DFT results

[TASK] InGaAl2Sb4 (P-4m2): mean electron mass = 0.14 m_e
[PET-OMat-S+D3(BJ) (machine-learned potential)] ZnF2 (R-3m): volume = 12.3 Å³/atom; vs lab value: ZnF2 (P42/mnm): volume = 11.56 Å³/atom (diffraction)
[r2SCAN] SnGe (#156), at 3 gigapascals (remark: without LO-TO splitting): top optical phonon = 252 cm-1
[LDA (VWN)] hcp Pd (P63/mmc): density of states within about 0.2 eV of the Fermi level = 2.349 states/eV per atom, mean Fermi velocity = 2.548 10⁵ m/s
[HSE06] BeMn2O3 (Imm2) (remark: not the ground state): calculated band gap = 1.70 eV
[MS-PBEl] Na₂AcYS₄ (#10): energy of formation = -1.89 eV/atom
[LDA] delafossite PdCoO₂, applied [112̄0]–[11̄00] shear of +2.4%: density of states within about 0.2 eV of the Fermi level = 0.256 states/eV per atom, mean Fermi velocity = 3.463 10⁵ m/s
[HSE06] In₂C₃ (#12): calculated band gap = 0.00 eV
[PBEsol] Sc₆AlSn (#123): volume = 21.4 Å³/atom
[PBEsol] Zn2Al3InO8 (R-3m): static permittivity = 10.2
[PET-OMAD-S (machine-learned potential)] HfTiN2 (Pmma): bulk modulus = 250 GPa
[MS0] Mg₂AsCl (#123) (remark: doubtful: the gap is so narrow that the bands may be crossed or inverted): calculated band gap = 0.13 eV
[CHGNet 0.3.0 (machine-learned potential)] D019 WCo₃ (#194): volume = 11.6 Å³/atom; vs lab value: volume = 11.69 Å³/atom (diffraction)
[r2SCAN] SrMgGaAl2 (Imm2): density of states within about 0.2 eV of the Fermi level = 0.247 states/eV per atom, Drude plasma energy (mean over directions) = 4.286 eV, resistivity times mean free path, ρλ (mean over directions) = 22.41 10⁻¹⁶ Ω m²
[PET-OMat-S (machine-learned potential)] W₂IrCo (#47): energy of formation = -0.10 eV/atom
[r²SCAN+D4] TeSbBr (#156): energy of formation = -0.49 eV/atom